Calculations on cubic Mg₃AsCl₃ (Pm3̄m, no. 221) with HSE06 yield a calculated bandgap of 3.1 eV.
Calculations on β-SnF₂ with r2SCAN yield a calculated bandgap of 3.7 eV.
Calculations on hexagonal MoTaIn₂S₄ (P6̄m2, no. 187) with rev-vdW-DF2 yield a calculated bandgap of 0.0 eV.
Calculations on Ba2HfTiN4 (P4mm) with HSE06 yield a calculated bandgap of 2.0 eV.
Calculations on tetragonal KLiN₂O₆ (P4̄, no. 81) with HSE06 yield a calculated bandgap of 5.3 eV.
Calculations on YbBeSi (P4/nmm) with BEEF-vdW yield a calculated bandgap of 0.0 eV.
With HSE06, we obtain for cubic TaAg₃Te₄ (P4̄3m, no. 215) a calculated bandgap of 1.9 eV.
With DD-r²SCANH with spin-orbit coupling, we obtain for orthorhombic MgBaHF₃ (Cmc2₁, no. 36) a calculated bandgap of 8.8 eV.
Calculations on orthorhombic PbCaO₃ (Pnma, no. 62) with HSE06 yield a calculated bandgap of 1.7 eV.
Calculations on orthorhombic SbF₃ (Ama2, no. 40) with HSE06+D3 yield a calculated bandgap of 5.7 eV. In the lab, SbF3 (Ama2) shows an optical gap of 4.3 eV (UV-vis-NIR absorption edge).
Calculations on rhombohedral TlIO₃ (R3m, no. 160) with HSE06 yield a calculated bandgap of 3.8 eV.
Calculations on monoclinic MoNaO₃F (C2/m, no. 12) with HSE06 yield a calculated bandgap of 4.9 eV.